DFT results

Formula; Space group; Case; Method; Remark; Result; observed
In3Ga2PAs4; Cm; (010)-oriented surface, 4.2 Å thick layer; HSE06; -; "mean distance to the nearest neighbour 2.434 Å; distance between the film's outermost nuclei 2.802 Å; shortest distance between two atoms 2.332 Å"; -
CaNiSi2; Cmcm; (001)-oriented surface, 3.9 Å thick layer; PBEsol+DMFT; -; "largest lasting moment of a d shell in the paramagnet 0.067 μB; largest instantaneous moment of a d shell 0.960 μB; mass enhancement of the quasiparticles 1.113"; -
bismuth oxytelluride; I4/mmm; -; r²SCAN; doubtful: the gap is so narrow that the bands may be crossed or inverted; calculated band gap 0.14 eV; -
Ti3RuZn2; -; (101)-oriented film, ~9 Å slab cut parallel to {310} of the cubic parent structure, with Zr occupying the outermost Ti sites; HSE06; -; "density of states within about 0.2 eV of the Fermi level 0.329 states/eV per atom; spin polarisation near the Fermi level -42.85 %"; -
BaLaZn4; P6/mmm; Ca substituting for Ba, 25% Ca; vdW-DF3-opt2; -; density of states within about 0.4 eV of the Fermi level 0.756 states/eV per atom; -
BiAsSe; Pnma; Sn-for-As substitution (Sn_As), 1 out of 8; HSEsol; -; density of states within about 0.4 eV of the Fermi level 0.146 states/eV per atom; -
Ga3Al3P2As4; Pm; Sn-for-As substitution (Sn_As) (site 4 of 4), 1 out of 8; WC; -; "calculated widest gap near the Fermi level 0.279 eV; calculated gap between filled and empty levels 0.000 eV"; -
A15 trivanadium silicide; Pm-3n; As-for-Si substitution (As_Si), 1 out of 8; r²SCAN; -; "lattice constant a 4.682 Å; mean distance from the doped site to its 12 nearest neighbours 2.643 Å; change in volume per atom 0.265 %"; -
Ba2Ag3Al4Sn; C222; In-for-Al substitution (In_Al) (site 3 of 3), 1 out of 12; r2SCAN+SOC; doubtful: it includes the strain energy of another functional's geometry; substitution energy -0.36 eV; -
BaCaAg2Zn2; P-3m1; (11-20)-oriented surface, 9.3 Å thick layer; HSE06; -; density of states within about 0.2 eV of the Fermi level 0.487 states/eV per atom; -
Na3LiWO5; P-1; (110)-oriented surface, 8.7 Å thick layer; N12-SX; -; calculated smallest direct gap 5.017 eV; -
Ca2MnO3; Immm; -; LDA; -; largest spin moment on one atom 4.377 μB; -
Pt3Ni; -; (100) film, about 8 Å thick; HSE06; -; net moment 0.52 μB per atom; -
NbWS3Se; P21/m; two-dimensional crystal, 1 monolayer; HSE06+D3(BJ); -; density of states within about 0.2 eV of the Fermi level 0.298 states/eV per atom; -
Sn2CdHgSe4; Pm; -; r2SCAN+D3(BJ); -; energy of mixing from SnHgSe2 and SnCdSe2 in the R3m structure 0.619 meV/atom; -
Mg14GaSn; Amm2; neutral Mg vacancy (site 6 of 7), 32-atom cell; LDA; -; density of states within about 0.4 eV of the Fermi level 0.347 states/eV per atom; -
BaZn2Sb2; P4/nmm; (100)-oriented surface, 10.1 Å thick layer; BEEF-vdW; -; density of states within about 0.2 eV of the Fermi level 0.395 states/eV per atom; -
LaNi2GeN; Cmcm; -; r²SCAN; -; density of states within about 0.2 eV of the Fermi level 0.532 states/eV per atom; -
Ti2AgAl3; C2/m; Au-for-Ag substitution (Au_Ag), 1 out of 6; r²SCAN; -; substitution energy -0.90 eV; -
CsPbCO3F; P-6m2; Ge-for-C substitution (Ge_C), 1 out of 6; r²SCAN; doubtful: the cell's symmetry or starting geometry may have kept it from a lower structure; "calculated widest gap near the Fermi level 3.986 eV; calculated gap between filled and empty levels 3.986 eV"; undoped CsPbCO3F (P-6m2): optical gap 4.15 eV (at an unstated temperature, by UV-visible diffuse reflectance)
Pb7S4Se3; P1; neutral Se-on-S antisite (site 3 of 4), 28-atom cell; LDA; -; calculated gap between filled and empty levels 0.084 eV; -
K2MnHgCl6; P-1; (110)-oriented surface, 3.6 Å thick layer; r²SCAN; not the ground state; surface energy 0.18 J/m²; -
Nb2SnO6; C2/m; -; PBEsol; -; volume 14.2 Å³ per atom; Nb2SnO6 (C2/c): volume 12.87 Å³/atom (diffraction)
CrGa4; Im-3m; neutral Ga-site vacancy (V_Ga), 25-atom simulation cell, Ga-rich chemical potentials; SG4; doubtful: it includes the strain energy of another functional's geometry; defect formation energy 3.40 eV; -